Simulation summary

| crystal | symmetry | system | theory | result | measured |
|---|---|---|---|---|---|
| Sc(CN2)Br | Pmma | - | DFT-r2SCAN | ρ 3.01 g/cm³; energy above the convex hull of competing phases 69 meV atom⁻¹; atomisation energy per atom 5.60 eV per atom | - |
| NiPt2Al2 | P4/m | - | DFT-r2SCAN | calculated E_gap 0.0 eV | - |
| AlBO3 | C2/m | - | AFQMC on the volume (with the RPA's size correction and r2SCAN's curve) | V0 (AFQMC) 7.52 Å³/atom; B_AFQMC 240 GPa | AlBO3 (R-3c): volume = 7.91 Å³/atom (diffraction), bulk modulus = 207.2 GPa (synchrotron powder XRD in a diamond anvil cell at room temperature) |
| MgMn2Ti3O8 | R-3m | - | DFT-r2SCAN | E_f -2.9 eV per atom | - |
| Heusler Ni2MnIn | - | double counting: fixed, kelvin: 600 | PBEsol+DMFT at 600 K with a fixed double counting, paramagnetic | Eg (DMFT, paramagnetic) 0.0 eV; largest long-lived local moment along one axis in paramagnetic DMFT 3.7 μ_B; largest DMFT instantaneous on-site magnetic moment (z component) 3.80 μ_B | - |
| ScNb3O6 | P6322 | - | DFT-PBE | ρ 5.77 g/cm³; energy above the convex hull of competing phases -49 meV atom⁻¹; atomisation energy per atom 7.08 eV per atom | - |
| Pd6As2Se11 | P1 | - | DFT-r2SCAN | calculated E_gap 1.0 eV | - |
| HgAu3AsO4 | P1 | - | HSE06+D3 | mean atomic volume 15 Å³/atom | - |
| KAl(SO4)2 | R-3 | - | DFT-HSE06 | net magnetization 0.0 μB/atom | - |
| Mo2IBr6 | Cm | - | DFT-r2SCAN | mean atomic volume 36 Å³/atom | - |
| CsLaF4 | P4/mmm | - | r2SCAN+rVV10 | ρ 4.96 g/cm³; atomisation energy per atom 5.43 eV per atom | - |
| Na2MnO3 | Fddd | - | r2SCAN+U | mean atomic volume 10 Å³/atom | - |
| Sn2Sb2Te5 | P-3m1 | - | r2SCAN+rVV10 | net magnetization 0.0 μB/atom | - |
| SO3I2Cl | P-1 | - | HSE06+D3 | calculated smallest direct gap 1.35 eV; ρ 3.89 g/cm³; energy above the convex hull of competing phases 59 meV atom⁻¹ | - |
| TlBSe3 | Cc | - | HSE06 under pressure (with r2SCAN's cells and pressures) | volume deformation potential aV of the HSE06 gap 1.94 eV; dE_g/d ln V of the lowest direct gap (HSE06) 0.99 eV; absolute value of dE_g/d ln V in HSE06 1.94 eV | - |
| Ruddlesden–Popper La4Co3O10 | I4/mmm | - | r2SCAN+U | mean atomic volume 12 Å³/atom | - |
| CrO2F2 | Fdd2 | compare: mixture | DFT-PBE | equilibrium volume V0 (GGA-PBE) 22.13 Å³/atom; GGA-PBE formation energy E_form -1.989 eV per atom | CrO2F2 (P21/c): volume = 12.49 Å³/atom (153 K, diffraction) |
| Rb2SrTa2O7 | I4/mmm | - | DFT-r2SCAN | G-modulus 53.7 GPa; Young's modulus (Y) 136 GPa | - |
| K2Mn3O4 | Ibam | - | r2SCAN+rVV10 | maximum local moment m_max 3.71 μ_B; saturation magnetisation μ_0M_s 0.00 T; E(lowest non-FM order) − E(FM) -336 meV per magnetic atom | - |
| CoRhGe | Pnma | spin-restricted | DFT-r2SCAN | E_f -0.1 eV per atom | - |
| Be2CrF7 | P63/mmc | - | r2SCAN+U | net magnetization 0.0 μB/atom | - |
| LiMnScSe3 | P6322 | - | r2SCAN+rVV10 | maximum local moment m_max 4.33 μ_B; saturation magnetisation μ_0M_s 0.00 T; E(lowest non-FM order) − E(FM) -73 meV per magnetic atom | - |
| Hf2Fe3Co3B4 | P6/mmm | spin-restricted | DFT-r2SCAN | E_f -0.3 eV per atom | - |
| V3Fe3BeB2 | P-62m | - | DFT-PBE | maximum local moment m_max 0.68 μ_B; saturation magnetisation μ_0M_s 0.04 T; abs(P(EF)) 19 %; E(lowest non-FM order) − E(FM) -10 meV per magnetic atom | - |